* Pr6OsBr10 in P-1: HSE06 (remark: 4f levels left out) calculated least direct gap 0.56 eV
* TlLuO2 in R-3m: HSE06 calculated least direct gap 2.15 eV, calculated band gap with spin-orbit coupling 1.79 eV
* MgHgO2 in R-3m: HSE06 calculated least direct gap 3.76 eV, density 7.94 g/cm³, energy above competing phases 16 meV/atom
* Cd9Te7Se2 in F-43m: HSE06 calculated least direct gap 0.96 eV
* ZnAl2P2S in Pca21: HSE06 calculated least direct gap 3.20 eV
* strontium tetrafluoroberyllate in I41/amd: HSE06 calculated least direct gap 9.86 eV
* ZnBe3O4 in I-42m: HSE06 calculated least direct gap 6.34 eV
* AlVO4 in Cmcm: HSE06 calculated least direct gap 4.88 eV, density 3.65 g/cm³, energy above competing phases 32 meV/atom
* La4Zn2NbVO12 in P-1: HSE06 calculated least direct gap 2.90 eV, calculated band gap with spin-orbit coupling 2.82 eV
* Ca2AgTaO6 in P21/m: HSE06 calculated least direct gap 1.87 eV, calculated band gap with spin-orbit coupling 1.67 eV
* BaAl2ZrO6 in C2/c: HSE06 calculated least direct gap 6.53 eV
* BeGa2P2Se in Pmn21: HSE06 calculated least direct gap 2.38 eV, density 4.14 g/cm³
* BaAl2O4 in P212121: HSE06 calculated least direct gap 5.87 eV; vs measured: BaAl2O4 (P63): optical gap 6.5 eV (roughly, at 10 K, by ultraviolet excitation spectroscopy, on a powder)
* AsP14S2 in Pc: HSE06 calculated least direct gap 1.08 eV
* RuTeSe in P213: HSE06 calculated least direct gap 1.33 eV
* V5S6 in C2/m: r2SCAN calculated least direct gap 0.26 eV
* ThZr2N4 in Pnma: HSE06 calculated least direct gap 1.19 eV, density 8.40 g/cm³
* PdGa5Al3O14 in P1: r2SCAN calculated least direct gap 1.87 eV
* PbHfO4 in P2/c: HSE06 calculated least direct gap 3.25 eV, calculated band gap with spin-orbit coupling 3.14 eV
* calcium difluoride in P42/mnm: HSE06 calculated least direct gap 8.93 eV, density 2.69 g/cm³; vs measured: CaF2 (cubic, Fm-3m): density 3.18 g/cm³ (293 K); CaF2 (fluorite, Fm-3m): smallest direct gap 11.7 eV (single crystal, Γ15-Γ1 interband transition, above exciton peak, reflection spectra)
* ReN2H in P3m1: HSE06 calculated least direct gap 2.66 eV
* Zr5TiMo12O47Se in P1: HSE06 calculated least direct gap 2.55 eV, calculated band gap with spin-orbit coupling 2.47 eV
* Tl2CaO2 in R-3m: HSE06 calculated least direct gap 2.33 eV, calculated band gap with spin-orbit coupling 2.28 eV
* Y2Ti3O9 in Pnma: HSE06 calculated least direct gap 3.91 eV, calculated band gap with spin-orbit coupling 3.88 eV